Simulation summary

formula & space group & theory & remark & result & measured \\
\hline
orthorhombic Ti$_{2}$VAl$_{2}$ & No. 38 & r²SCAN & - & avg. Bader vol. (Ti) 12.9 Å^3; avg. Bader vol. (V) 15.4 Å^3; avg. Bader vol. (Al) 18.4 Å^3 & - \\
tetragonal ditantalum silicide (Ta$_{2}$Si) & No. 140 & r²SCAN & - & elastic tensor component C$_{11}$ 360 GPa; elastic tensor component C$_{12}$ 175 GPa; elastic tensor component C$_{13}$ 157 GPa; elastic tensor component C$_{33}$ 364 GPa; elastic tensor component C$_{44}$ 146 GPa; elastic tensor component C$_{66}$ 141 GPa & - \\
rhombohedral CePaO$_{4}$ & No. 166 & r²SCAN & - & magnitude of m$_{s}$(Ce) with SOC 0.85 Bohr magnetons & - \\
cubic YMgZn$_{4}$ & No. 216 & r²SCAN & - & smallest zinc–zinc separation d$_{min}$ 2.63 angstrom; shortest Mg–Zn distance 3.11 angstrom; shortest Y–Zn distance 3.11 angstrom & - \\
tetragonal WCrRh$_{6}$ & No. 123 & r²SCAN & metallic, and in good metals electrons carry most of the heat & ratio of bulk modulus to shear modulus 1.64; longitudinal wave velocity 6.18 km s⁻¹; transverse speed of sound 3.58 km s⁻¹; mean acoustic wave velocity 3.98 km s⁻¹; T$_{Debye}$ 493 K; κ$_{min}$ 1.3 W/(m·K) & - \\
orthorhombic La$_{4}$Pt$_{3}$Sn & No. 25 & r²SCAN & - & intraband plasma frequency 3.38 eV; RMS Fermi velocity 4.45 ×10⁵ m/s; bulk resistivity × electron mean free path 20.1 ×10⁻¹⁶ Ω m²; minimum plasma energy ħω_p 1.65 eV; largest principal plasma frequency 4.09 eV; ρ$_{0λ}$ along the best axis 14.2 ×10⁻¹⁶ Ω m² & - \\
tetragonal Sc$_{5}$Ru$_{4}$Pt & No. 123 & r²SCAN & - & unscreened intraband plasma energy 5.83 eV; minimum unscreened plasma energy over polarizations 5.62 eV; lowest volume plasmon energy E$_{p}$ 11.30 eV; opaque-surface solar absorptance α$_{sol}$ 41 %; luminous transmittance of a 10 nm thick film 34 %; bandwidth of hyperbolic dispersion 0.00 eV & - \\
orthorhombic magnesium sulphate (MgSO$_{4}$) & No. 63 & r²SCAN & - & rate of change of the band gap with pressure 72.1 meV/GPa; calculated V(dE_g/dV) -5.13 eV; calculated a$_{V}$ (lowest direct gap) -6.55 eV; incompressibility K 71.2 GPa & bulk modulus 64.11 GPa (neutron powder diffraction to 6.4 GPa at room temperature) \\
tetragonal La$_{2}$YCoSn & No. 123 & r²SCAN & - & B$_{0}$ 58 GPa & - \\
monoclinic Sc$_{4}$Ta$_{2}$Ga$_{3}$C$_{3}$ & No. 15 & r²SCAN & - & Fermi-level DOS including spin-orbit effects 0.35 per eV per atom & - \\
Ba3Pt4Ge4 & Immm & r²SCAN & - & number of electrons in occupied 4p states per Ge atom 3.1; occupied Ge 4p band center relative to the Fermi level -3.12 eV & - \\
TiVMo6 & P4/mmm & r²SCAN & - & unscreened intraband plasma energy 7.10 eV; minimum unscreened plasma energy over polarizations 7.05 eV; lowest volume plasmon energy E$_{p}$ 11.15 eV; plasmonic FOM (−Re ε/Im ε) at 633 nm 0.08; opaque-surface solar absorptance α$_{sol}$ 33 %; luminous transmittance of a 10 nm thick film 15 % & - \\